When spinel tin(IV) nitride is calculated with LDA, the a-axis lattice constant is 8.972 Å. In the lab, it shows a = 9.033 Å (powder X-ray diffraction). When monazite europium(III) phosphate is calculated with RPBE, the isotropic shear modulus is 36.8 GPa, the orientation-averaged Young's modulus is 94.5 GPa, the Poisson coefficient ν in the isotropic approximation is 0.285, the c11 is 166 GPa, the c12 is 48.6 GPa and the c13 is 57.4 GPa. In the lab, EuPO4 (P21/c) shows a shear modulus of 62 GPa (polycrystal) and a Young's modulus of 158 GPa (monazite). When L12 TaRh3 (Pm-3m) is calculated with HSE06+D3, the magnetization M is 0.0 Bohr magnetons per atom. We ran PBE0 on Na2WO4 (Fd-3m) and found that its formation enthalpy is -2.2 eV/atom. Measurements on it find a formation enthalpy of -1545 kJ/mol (reaction calorimetry). We ran LDA on chalcopyrite cadmium tin phosphide (I-42d) and found that its formation enthalpy is -0.1 eV/atom. Experimentally, CdSnP2 (I-42d) has a formation enthalpy of -89.8 kJ/mol. When monoclinic diboron trisulfide is calculated with r²SCAN, the a-axis lattice constant is 4.155 Å, the b lattice parameter is 10.823 Å, the c lattice constant is 19.059 Å and the crystallographic angle β is 96.42 degrees. We ran r²SCAN on alpha-nickel monosulfide (P6_3/mmc) and found that its isotropic shear modulus is 50.9 GPa, its c11 is 192 GPa, its c12 is 79.4 GPa, its c13 is 72.2 GPa, its c33 is 181 GPa and its c66 is 56.3 GPa. We ran LAK on monoclinic KClO3 (P21/m) and found that its mean atomic volume is 16 Å3/atom. Experimentally, it has a volume of 17.05 Å³/atom (diffraction). We ran DD-RSH-CAM with spin-orbit coupling on LaPO4 (P21/c) (on the r2SCAN structure) and found that its calculated Eg is 9.5 eV. In the lab, it shows an optical gap of 8.0 eV (host exciton creation energy near 10 K). We ran revPBE+D3 on Tl3PS4 (Pnma) (remark: D3 may have made this false) and found that its formation enthalpy is -0.5 eV/atom. When rock-salt magnesium sulphide (Fm-3m) is calculated with r2SCANh, the formation enthalpy is -1.7 eV/atom. When MgS (Fm-3m) is measured, the formation enthalpy is -346 kJ/mol (298.15 K). When cubic perovskite cesium calcium chloride is calculated with HSE06+D3, the calculated Eg (direct) is 7.09 eV. We ran r2SCAN+U+rVV10 on CdI2-type manganese iodide and found that its mean atomic volume is 34 Å3/atom. When Ruddlesden-Popper strontium orthotitanate (I4/mmm) is calculated with LDA (remark: without LO-TO splitting), the highest phonon wavenumber at q = 0 (without LO–TO splitting) is 575 cm^-1. In the lab, it shows a highest zone-centre phonon of 578 cm⁻¹ (powder, Raman). When hexagonal Ga3Nd3Ge2O10S3 (P-62c) is calculated with HSE06 (remark: 4f levels left out), the calculated Eg is 4.6 eV. When half-Heusler CdLiP (geometry optimized with r2SCAN) is calculated with evGW0, the calculated Eg is 1.5 eV. In the lab, it shows a band gap of 1.3 eV (half-Heusler). We ran AM05 on tetragonal Mn2BaP2 (I4/mmm) and found that its vL is 5.28 km/s, its S-wave velocity VS is 2.99 km/s and its Debye temperature (ΘD) is 376 K. As measured, it has a Debye temperature of 348 K (ThCr2Si2-type tetragonal, single crystal, calorimetric, low-temperature heat capacity). We ran RPBE on spinel cadmium chromium sulfide and found that its mean atomic volume is 20 Å3/atom. Experiment gives CdCr2S4 (Fd-3m) a volume of 19.05 Å³/atom (diffraction). When AgI (F-43m) is calculated with r2SCAN0, the static k value is 6. Experiment gives it a static permittivity of 7 (zinc blende). When rhombohedral potassium iodate (R3m) is calculated with PBE+D3, the formation enthalpy is -1.0 eV/atom. When KIO3 (P1) is measured, the formation enthalpy is -501.4 kJ/mol (298 K). We ran r2SCAN+D4 on tetradymite-type Sb2Te2Se (R-3m) and found that its calculated Eg (direct) is 0.25 eV. As measured, it has a band gap of 0.34 eV (296 K, optical transmission). We ran RPBE on orthorhombic perovskite terbium scandate and found that its formation enthalpy is -3.3 eV/atom. We ran PBE0 on monoclinic NaAsS2 (P2_1/c) (geometry optimized with r2SCAN) and found that its calculated Eg (direct) is 2.70 eV. When it is measured, the band gap is 2.23 eV. We ran B3LYP on orthorhombic FeLa4Sb2S10 (Pbcm) and found that its calculated Eg (direct) is 2.49 eV. When rock-salt AgBr (Fm-3m) (on the r2SCAN structure) is calculated with r2SCANh, the calculated Eg is 2.0 eV. In the lab, it shows a band gap of 2.5 eV (powder, UV-vis diffuse reflectance). We ran r2SCAN+D3 on tetragonal AgZr2 (I4/mmm) and found that its formation enthalpy is -0.1 eV/atom. When pyrite-type platinum diantimonide (Pa-3) is calculated with r2SCAN+D4, the formation enthalpy is -0.5 eV/atom. As measured, it has a formation enthalpy of -159.6 kJ/mol (powder, high-temperature direct synthesis calorimetry). We ran HSE06 on FeB-type manganese monoboride (Pnma) and found that its mean atomic volume is 9 Å3/atom. As measured, it has a volume of 8.58 Å³/atom (diffraction). We ran r2SCAN0 on orthorhombic NaB15 (Imma) and found that its a-axis lattice constant is 5.822 Å, its b lattice parameter is 10.229 Å and its c lattice constant is 8.397 Å. When NaB15 (Imma) is measured, a = 5.847, b = 10.298, c = 8.415 Å (diffraction, on the paper's own axes). We ran r²SCAN on tetragonal Sn2ZnK2Se6 (P4/ncc) and found that its calculated Eg is 1.9 eV. In experiments on Sn2ZnK2Se6 (tetragonal), the band gap is 1.71 eV. When bcc barium metal is calculated with PBE0, the isotropic shear modulus is 5.14 GPa, the orientation-averaged Young's modulus is 12.9 GPa, the Poisson coefficient ν in the isotropic approximation is 0.256, the c11 is 11.0 GPa, the c12 is 7.7 GPa and the c13 is 7.7 GPa. Experimentally, it has a shear modulus of 4.91 GPa, a Young's modulus of 12.8 GPa (bcc), a Poisson's ratio of 0.28 (bcc), a C11 of 12.6 GPa (single crystal) and a C12 of 8 GPa (single crystal). We ran GGA-PBE on rubidium-intercalated graphite (RbC8) and found that its a-axis lattice constant is 4.970 Å, its b lattice parameter is 8.608 Å and its c lattice constant is 23.129 Å. In the lab, it shows a = 4.95, c = 22.78 Å (on the paper's own axes).